First-principles data

When tetragonal HfTiSi2S8 (space group I-4m2, No. 119) (-2.25% axial strain along [100] at fixed cross-section) is calculated with r2SCAN, the calculated smallest direct gap is 1.334 eV.
We ran PBEsol on orthorhombic Hf2Nb2CN2 (space group Imm2, No. 44) and found that its elastic Debye temperature is 515.1 K.
When rhombohedral Sn6GeSi3 (space group R3m, No. 160) is calculated with PBEsol (remark: doubtful: the k-mesh, or the interpolation on it, may be too coarse), the density of states within about 0.2 eV of the Fermi level is 0.141 states/eV per atom.
We ran r2SCAN on Na3As-type Li3P and found that its volume is 15 Å³ per atom. In experiments on it, the volume is 14.63 Å³/atom (167 K, diffraction).
We ran PBEsol on cubic RbCaBr3 (remark: without LO-TO splitting) and found that its highest zone-center phonon is 214 cm⁻¹.
When monoclinic Pd2Cl5F3 (space group Cm, No. 8) is calculated with HSE06, the calculated smallest direct gap is 1.524 eV.
When cubic TiPd7 (space group Fm-3m, No. 225) (under biaxial strain of +3% in the (001) plane) is calculated with SCAN+rVV10, the density of states within about 0.2 eV of the Fermi level is 0.981 states/eV per atom.
When Rb2MnBr4 (space group I4/mmm) is calculated with PBEsol (remark: not the ground state), the magnetic moment is 0.7 μB per atom.
When stannite Ag2CdSnS4 is calculated with vdW-DF-cx, the volume is 24 Å³ per atom.
We ran PBEsol on monoclinic Y4SeS3Te2 (space group C2, No. 5) and found that its longitudinal speed of sound in a polycrystal is 4.210 km/s, its transverse speed of sound in a polycrystal is 2.289 km/s and its elastic Debye temperature is 245.8 K.
When rhombohedral RbK2LaBr6 (space group R3, No. 146) is calculated with r2SCAN, the lowest optical phonon at the zone centre (negative if imaginary) is 35.62 cm⁻¹, the mean electronic relative permittivity is 2.548, the long-wavelength refractive index (mean over directions) is 1.596 and the birefringence (extraordinary less ordinary index) is -0.003.
When tetragonal Ti4HfRu (space group P4/mmm, No. 123) is calculated with PBEsol, the density of states within about 0.2 eV of the Fermi level is 1.168 states/eV per atom, the shear modulus (Hill average) is 62.68 GPa, the Young's modulus (Hill average) is 163.2 GPa, the elastic constant C11 is 259.6 GPa, the elastic constant C12 is 71.66 GPa and the elastic constant C13 is 104.2 GPa.
When tetragonal CsRbHgGeSe4 (space group I-4, No. 82) is calculated with r2SCAN, the hole mass (harmonic mean over directions) is 0.957 m_e and the highest zone-centre vibration of the computed cell is 261.4 cm⁻¹.
We ran r2SCAN on orthorhombic Pb2Sn2SSe3 (space group Pmm2, No. 25) (uniaxial strain ε = -1.5% along [010]) (remark: without LO-TO splitting) and found that its highest zone-center phonon is 191 cm⁻¹.
We ran PBEsol on Li2AlIrO4 (space group P2/m) (-1% biaxial strain in the (100) plane) and found that its static dielectric constant is 17.
When orthorhombic Sc2Co4BCSi2 (space group Amm2, No. 38) is calculated with HISS, the calculated band gap is 0.0 eV.
We ran HSE06 on tetragonal BeCdSn2Bi4 (space group I-4, No. 82) and found that its volume is 34 Å³ per atom.
When hexagonal Co6ZnGaPb4 (space group P6/mmm, No. 191) is calculated with PBEsol, the density is 10.85 g/cm³, the mean distance to the nearest neighbour is 2.601 Å, the lattice constant a is 5.156 Å, the lattice constant c is 8.761 Å and the mean distance from the Pb site to its 6 nearest neighbours is 2.648 Å.
When cubic Cs2Pt (space group Fm-3m, No. 225) is calculated with r2SCAN, the volume is 45 Å³ per atom.
When hexagonal Ga2TeS (space group P63mc, No. 186) is calculated with r2SCAN+D3(BJ), the electron effective mass is 0.21 electron masses.
We ran PET-MAD-S 1.6 (machine-learned potential) on tetragonal BaSrAg2Te2F2 (space group P4mm, No. 99) (remark: without LO-TO splitting) and found that its highest zone-center phonon is 251 cm⁻¹.
We ran PBEsol+U on orthorhombic BeZn4SeTe4 (space group Imm2, No. 44) and found that its calculated smallest direct gap is 1.544 eV.
When tetragonal Zr3V3C5N (space group P4/mmm, No. 123) (at the lattice parameters of Ti3V3C5N) is calculated with PBEsol+DMFT, the largest lasting moment of a d shell in the paramagnet is 0.465 μB, the largest instantaneous moment of a d shell is 1.805 μB and the mass enhancement of the quasiparticles is 1.262.
When orthorhombic Hf3Ni6Zn2Ga (space group Immm, No. 71) is calculated with r2SCAN, the density is 11.08 g/cm³, the mean distance to the nearest neighbour is 2.594 Å, the lattice constant a is 4.255 Å, the lattice constant b is 6.007 Å, the lattice constant c is 12.76 Å and the mean distance from the Ni site to its 8 nearest neighbours is 2.604 Å.
When trigonal RbBaSbCl6 (space group P312, No. 149) is calculated with HSE06, the density is 2.675 g/cm³, the mean distance to the nearest neighbour is 2.792 Å, the lattice constant a is 7.579 Å, the lattice constant c is 6.953 Å and the mean distance from the Ba site to its 6 nearest neighbours is 3.061 Å.
When trigonal NbSnS2Se2 (space group P-3m1, No. 164) (under biaxial strain of +2.4% in the (0001) plane) is calculated with LDA, the density of states within about 0.2 eV of the Fermi level is 0.375 states/eV per atom, the energy relative to the unstrained cell is 11.62 meV/atom and the mean in-plane stress, positive in tension is 3.650 GPa.
When tetragonal SnGe9 (space group I-4m2, No. 119) is calculated with optPBE-vdW, the calculated band gap is 0.0 eV. In the lab, Ge0.9Sn0.1 (alloy, Fd-3m) shows a smallest direct gap of 0.53 eV (film, 59 nm, 82 K, photovoltage spectroscopy).
When orthorhombic Cs2H2FBr3 (space group Fmm2, No. 42) is calculated with rSCAN, the volume is 32 Å³ per atom.
We ran optB88-vdW on monoclinic ZrPt2S2Se4 (space group Cm, No. 8) and found that its calculated smallest direct gap is 0.692 eV.
We ran PET-MAD-S 1.6 (machine-learned potential) on tetragonal CsBe4P2As (space group P4/mmm, No. 123) and found that its lowest optical phonon at the zone centre (negative if imaginary) is 61.15 cm⁻¹, its mean lattice thermal conductivity at 300 K is 7.102 W/(m K), its lattice thermal conductivity across the c axis at 300 K is 9.761 W/(m K), its lattice thermal conductivity along the c axis at 300 K is 1.785 W/(m K) and its mean lattice thermal conductivity at 300 K with a single isotope of each element is 7.102 W/(m K).
We ran MS1 on cubic AgTeF6 (space group Fm-3m, No. 225) and found that its formation energy is -1.7 eV per atom.
When orthorhombic AgHS (space group Aem2, No. 39) is calculated with HSE06+D3, the volume is 19 Å³ per atom.